{"formula": "Hf2CN", "sg": "P4/mmm", "xc": "DFT (PBEsol)", "softest optical mode frequency at q = 0 (negative if unstable) [cm-1]": 158.1}
{"formula": "TaNbO5", "sg": "P2/m", "case": "ε_biax = +2.25% in the (001) plane, all other strains zero", "xc": "DFT (PBEsol)", "computed lowest direct bandgap [eV]": 2.420}
{"formula": "Pd4SiGe3", "sg": "Pm", "xc": "revPBE", "density of states within about 0.2 eV of the Fermi energy [states/eV per atom]": 0.278}
{"formula": "TaWMo4P6", "sg": "Pmm2", "case": "(010) in-plane biaxial strain of -0.8%", "xc": "DFT (PBEsol)", "computed band gap [eV]": 0.00}
{"formula": "FeCo2Sn3", "sg": "Cmmm", "case": "+0.5% uniaxial deformation along [100]", "xc": "DFT (PBEsol)", "maximum first-shell Fe–neighbour separation r_max [Å]": 2.640, "mean lateral strain ε_lat [%]": -0.129}
{"formula": "rock-salt LaS", "xc": "DFT (PBEsol)", "compression modulus [GPa]": 91, "experiment": "bulk modulus = 83 GPa (fcc)"}
{"formula": "Cu2TlSe2", "sg": "I4/mmm", "case": "+3% uniaxial strain along [100]", "xc": "PET-OMat-S (machine-learned potential)", "strain-induced change in total energy [meV atom⁻¹]": 2.938, "longitudinal stress in uniaxial tension (+) or compression (−) [GPa]": 1.434}
{"formula": "EuZn2CSe", "sg": "P3m1", "xc": "DFT (PBE)", "remark": "doubtful", "density of states within about 0.2 eV of the Fermi energy [states/eV per atom]": 0.325, "spin polarisation near the Fermi level [%]": 96.78}
{"formula": "BaPb2Sn3O9", "sg": "P4/mmm", "case": "+1.5% uniaxial deformation along [110]", "xc": "r2SCAN+rVV10", "computed band gap [eV]": 1.95}
{"formula": "CuAu-ordered AlGaN2", "xc": "DFT (PBEsol)", "theoretical density [g/cm^3]": 4.744, "⟨dNN⟩ [Å]": 1.908, "lattice parameter a [Å]": 3.142, "c-axis lattice parameter [Å]": 4.423, "average nearest-neighbor distance at the 4-coordinate Al site [Å]": 1.895}
{"formula": "Mg3HgSTe3", "sg": "Pmm2", "case": "+1% uniaxial deformation along [100]", "xc": "PBE0+D3(BJ)-ATM", "computed lowest direct bandgap [eV]": 2.638}
{"formula": "AgNO3", "sg": "R3c", "xc": "DFT (PBEsol)", "polycrystalline shear modulus in the Voigt-Reuss-Hill approximation [GPa]": 9.76, "aggregate Young's modulus Y (VRH) [GPa]": 26.33, "elastic tensor component C11 [GPa]": 58.64, "elastic tensor component C12 [GPa]": 35.10, "elastic tensor component C13 [GPa]": 22.47, "elastic tensor component C33 [GPa]": 24.75}
{"formula": "Cd4SSeTe2", "sg": "P3m1", "xc": "DFT (PBEsol)", "lattice parameter a [Å]": 4.404, "c-axis lattice parameter [Å]": 14.39, "theoretical density [g/cm^3]": 5.605, "⟨dNN⟩ [Å]": 2.660, "minimum first-shell distance around Cd [Å]": 2.525, "maximum first-shell Cd–neighbour separation r_max [Å]": 2.814}
{"formula": "WAl3", "sg": "I4/mmm", "xc": "DFT (PBEsol)", "density of states within about 0.2 eV of the Fermi energy [states/eV per atom]": 0.667, "mean Fermi velocity ⟨vF⟩ [10⁵ m/s]": 3.898}
{"formula": "TiTaC2", "sg": "P4/mmm", "case": "+1% uniaxial deformation along [100]", "xc": "MACE-MPA-0 (machine-learned potential)", "strain-induced change in total energy [meV atom⁻¹]": 1.684, "longitudinal stress in uniaxial tension (+) or compression (−) [GPa]": 5.030}
{"formula": "Sr2TiNbO6", "sg": "P4/mmm", "case": "-3% uniaxial strain along [100]", "xc": "DFT (PBEsol)", "density of states within about 0.2 eV of the Fermi energy [states/eV per atom]": 0.185, "strain-induced change in total energy [meV atom⁻¹]": 13.11, "longitudinal stress in uniaxial tension (+) or compression (−) [GPa]": -11.58}
{"formula": "HfTi2NbO8", "sg": "Imm2", "xc": "MACE-MPA-0 (machine-learned potential)", "compression modulus [GPa]": 167}
{"formula": "IrAl2", "sg": "P4/mmm", "xc": "DFT (PBE)", "remark": "without LO-TO splitting", "maximum zone-center phonon frequency (no LO-TO splitting) [cm-1]": 368}
{"formula": "Na3Li3As2", "sg": "P3m1", "xc": "GW (G₀W₀@PBEsol)", "computed lowest direct bandgap [eV]": 1.223}
{"formula": "1T-HfSe2", "xc": "rev-vdW-DF2", "remark": "without LO-TO splitting", "maximum zone-center phonon frequency (no LO-TO splitting) [cm-1]": 215}
{"formula": "LiCoMn2O6", "sg": "C2/m", "xc": "DFT (r2SCAN)", "magnetic moment per atom [μB/atom]": 0.00}
{"formula": "Mg3Zn5S4Se4", "sg": "Pm", "xc": "DFT (PBEsol)", "volume [Å3/atom]": 22.0}
{"formula": "InGaAlN3", "sg": "Imm2", "case": "(001) in-plane biaxial strain of +2.4%", "xc": "DFT (PBEsol)", "lattice parameter a [Å]": 3.335, "b [Å]": 3.337, "c-axis lattice parameter [Å]": 13.49, "theoretical density [g/cm^3]": 5.608, "⟨dNN⟩ [Å]": 1.978, "minimum first-shell distance around N [Å]": 1.926}
{"formula": "NbSSe", "sg": "P-6m2", "xc": "PBE+D3(BJ)", "volume [Å3/atom]": 19.9}
{"formula": "wurtzite BAs", "sg": "P63mc", "xc": "GFN1-xTB (tight binding)", "softest optical mode frequency at q = 0 (negative if unstable) [cm-1]": 127.8}
{"formula": "SrMnOS", "sg": "Pmmm", "xc": "PET-OMat-S (machine-learned potential)", "volume [Å3/atom]": 21.0}
{"formula": "ScGe2SbTe5", "sg": "P3m1", "case": "+1.6% uniaxial deformation along [1-100]", "xc": "rev-vdW-DF2", "computed band gap [eV]": 0.36}
{"formula": "ZrTaSiGe", "sg": "Pmmm", "xc": "rev-vdW-DF2", "density of states within about 0.2 eV of the Fermi energy [states/eV per atom]": 0.467}
{"formula": "TaSbO5", "sg": "I4mm", "xc": "DFT (PBEsol)", "remark": "doubtful: two programs disagree under PBEsol", "computed band gap [eV]": 2.00}
{"formula": "Ag2PbP2O7", "sg": "P-1", "case": "-2% uniaxial deformation along [100]", "xc": "DFT (PBEsol)", "lattice parameter a [Å]": 5.178, "b [Å]": 6.803, "c-axis lattice parameter [Å]": 10.32, "theoretical density [g/cm^3]": 6.082, "⟨dNN⟩ [Å]": 1.729, "minimum first-shell distance around O [Å]": 1.514, "experiment": "Ag2PbP2O7 (P-1): a = 5.502, b = 7.008, c = 10.018 Å (diffraction, on the paper's own axes)"}
{"formula": "tetragonal perovskite BaTiO3", "case": "(100) in-plane biaxial strain of -0.5%", "xc": "DFT (PBEsol)", "softest optical mode frequency at q = 0 (negative if unstable) [cm-1]": -139.0, "mean electronic dielectric constant ε∞": 6.263, "zero-frequency electronic refractive index (directional average)": 2.502, "experiment": "unstrained BaTiO3 (P4mm): electronic permittivity = 5.76 (approximate, square of visible refractive index 2.4), refractive index = 2.365 (at 546 nm)"}
{"formula": "BaPbTi2O6", "sg": "Pmm2", "case": "(100) in-plane biaxial strain of -3%", "xc": "hybrid DFT (HSE06)", "computed lowest direct bandgap [eV]": 3.946}